DFT results

The (010) surface of NaLiH4N2 (space group Fdd2) (10.5 Å film) was studied in HSEsol, where its calculated band gap equals 3.57 eV. O₂Si (space group #9) was studied in PBE0@PBE, where its calculated Eg^dir equals 8.146 eV. In the lab, O2Si (P42/mnm) shows an optical gap of 8.75 eV (single crystal, 290 K, optical absorption threshold).